{"compound": "calcium dioxide", "space_group": "Immm", "system": "-2.25% biaxial strain in the (100) plane, other dimensions held", "method": "DFT (LDA)", "ΔE vs. the undeformed cell [meV atom⁻¹]": 10.04, "average in-plane stress (tensile positive) [GPa]": -6.282}
{"compound": "NbRuRhPt", "space_group": "Pmmm", "method": "PET-OMAD-S (machine-learned potential)", "remark": "without LO-TO splitting", "highest phonon wavenumber at q = 0 (without LO–TO splitting) [1/cm]": 205}
{"compound": "HfZrMoRh", "space_group": "P4mm", "system": "at 3 GPa", "method": "DFT-r2SCAN", "density of states within about 0.2 eV of the Fermi energy [states/eV per atom]": 0.774, "average Fermi velocity [10⁵ m/s]": 3.499}
{"compound": "Pd2InF8", "space_group": "C2/m", "system": "-0.5% uniaxial strain along [010]", "method": "DFT-PBEsol", "atomic volume [Å^3/atom]": 13.9}
{"compound": "MgTiTeO6", "space_group": "P312", "method": "DFT-PBEsol", "atomic volume [Å^3/atom]": 11.2}
{"compound": "SrMg5Bi4", "space_group": "P-3m1", "method": "PET-OMAD-S (machine-learned potential)", "compression modulus [GPa]": 36}
{"compound": "NbPt2Cu", "space_group": "Pmmm", "method": "PET-OMat-S (machine-learned potential)", "compression modulus [GPa]": 223}
{"compound": "NaInZrF6", "space_group": "P312", "method": "DFT-PBEsol", "lowest zone-centre optic mode frequency (negative when imaginary) [1/cm]": 50.94, "relative permittivity εr (electronic contribution, averaged over directions)": 2.439, "orientationally averaged refractive index in the long-wavelength limit": 1.562, "birefringence Δn (ne − no)": 0.017}
{"compound": "InAl4GaN6", "space_group": "Cm", "method": "DFT-r2SCAN", "ε(0)": 9.2}
{"compound": "IrAl5", "space_group": "Pmmm", "system": "+2.4% biaxial strain in the (010) plane, other dimensions held", "method": "rev-vdW-DF2", "density of states within about 0.2 eV of the Fermi energy [states/eV per atom]": 0.370}
{"compound": "NaHTe", "space_group": "C2", "method": "DFT-PBEsol", "lowest zone-centre optic mode frequency (negative when imaginary) [1/cm]": 33.46, "relative permittivity εr (electronic contribution, averaged over directions)": 3.341, "orientationally averaged refractive index in the long-wavelength limit": 1.828}
{"compound": "Sr2MnSeO6", "space_group": "I4/m", "method": "EV93", "remark": "not the ground state", "density of states within about 0.2 eV of the Fermi energy [states/eV per atom]": 0.034, "spin polarisation of the electronic states near the Fermi level [%]": 78.64, "maximum local spin moment [μB]": 2.867}
{"compound": "Ta3In3Al2", "space_group": "P-62m", "method": "DFT (LDA)", "density of states within about 0.2 eV of the Fermi energy [states/eV per atom]": 0.484}
{"compound": "CaAuZn3", "space_group": "I4mm", "method": "DFT-HSE06", "enthalpy of formation [eV/atom]": -0.36}
{"compound": "lead monoxide", "space_group": "P2_13", "method": "DFT-PBEsol", "atomic volume [Å^3/atom]": 19.0, "measured": "PbO (P4/nmm): volume = 19.83 Å³/atom (295 K, diffraction)"}
{"compound": "MgAg2SnSe4", "space_group": "I-42m", "system": "+0.5% biaxial strain in the (100) plane", "method": "DFT-PBEsol", "ΔE vs. the undeformed cell [meV atom⁻¹]": 0.134, "average in-plane stress (tensile positive) [GPa]": 0.166}
{"compound": "Pb5CdS6", "space_group": "C2/m", "method": "DFT-PBEsol", "remark": "doubtful", "conduction-band effective mass [m0]": 0.20}
{"compound": "1T-zirconium(IV) telluride", "system": "+2% uniaxial strain along [11-20]", "method": "HSE06+D3(BJ)", "remark": "without LO-TO splitting", "highest phonon wavenumber at q = 0 (without LO–TO splitting) [1/cm]": 239}
{"compound": "NaCl-type barium monotelluride", "method": "LAK", "atomic volume [Å^3/atom]": 45.7, "measured": "volume = 42.62 Å³/atom (diffraction)"}
{"compound": "V2CuAl", "space_group": "P4/mmm", "method": "HISS", "calculated Eg [eV]": 0.00}
{"compound": "Sc2AlN3", "space_group": "C2/m", "method": "WC", "remark": "doubtful: it includes the strain energy of another functional's geometry", "enthalpy of formation [eV/atom]": -2.04}
{"compound": "KSc2BiO6", "space_group": "R3", "system": "at 8 GPa", "method": "DFT-r2SCAN", "atomic volume [Å^3/atom]": 12.8}
{"compound": "bismuth disulfide", "space_group": "P2_1", "method": "r²SCAN+D3(BJ)", "volumetric mass density [g/cm³]": 6.312, "mean nearest-neighbour (NN) spacing [Å]": 2.419, "a-axis length [Å]": 4.028, "unit-cell edge length b [Å]": 10.15, "c-axis length [Å]": 7.311, "β (conventional cell) [°]": 106.0}
{"compound": "Sc2VZn", "space_group": "P4/mmm", "method": "DFT-PBEsol", "remark": "not the ground state; doubtful; without LO-TO splitting", "highest phonon wavenumber at q = 0 (without LO–TO splitting) [1/cm]": 253}
{"compound": "lithium hexachlorohafnate", "space_group": "R-3", "method": "DFT (LDA)", "elastic modulus C13 [GPa]": 7.88, "elastic modulus C33 [GPa]": 29.85, "elastic modulus C44 [GPa]": 6.91, "VRH Poisson's ratio": 0.257}
{"compound": "WMoSi2C4", "space_group": "P3m1", "system": "+2% uniaxial strain along [0001]", "method": "DFT-HSE06", "density of states within about 0.2 eV of the Fermi energy [states/eV per atom]": 0.255, "ΔE vs. the undeformed cell [meV atom⁻¹]": 6.576, "uniaxial stress (+ tensile, − compressive) [GPa]": 9.332}
{"compound": "CaMgZn2Al", "space_group": "I-4m2", "system": "-0.75% biaxial strain in the (001) plane", "method": "DFT-r2SCAN", "density of states within about 0.2 eV of the Fermi energy [states/eV per atom]": 0.465, "ΔE vs. the undeformed cell [meV atom⁻¹]": 0.583, "average in-plane stress (tensile positive) [GPa]": -0.648}
{"compound": "ZnPbSn2P3Sb", "space_group": "P1", "system": "+0.5% biaxial strain in the (100) plane", "method": "DFT-r2SCAN", "maximum first-shell Pb–neighbour separation r_max [Å]": 2.980, "out-of-plane strain normal to (100) [%]": -0.708}
{"compound": "LaHfP2", "space_group": "R-3m", "method": "MS2", "atomic volume [Å^3/atom]": 21.7}
{"compound": "elemental silicon-III", "method": "DFT-r2SCAN", "a-axis length [Å]": 6.644, "volumetric mass density [g/cm³]": 2.544, "mean nearest-neighbour (NN) spacing [Å]": 2.315, "minimum distance from Si to its nearest neighbors [Å]": 2.315, "maximum first-shell Si–neighbour separation r_max [Å]": 2.393, "measured": "a = 6.64 Å (BC8, phase formed at high pressure), density = 2.559 g/cm³ (Si-III (gamma), cubic, metastable, after pressure release)"}
{"compound": "LaNi2SbAs", "space_group": "Cmcm", "method": "HISS", "density of states within about 0.2 eV of the Fermi energy [states/eV per atom]": 0.283}
{"compound": "CdHg3Te4", "space_group": "R3m", "system": "at 2 GPa", "method": "r²SCAN+D3(BJ)-ATM", "calculated Eg [eV]": 0.00}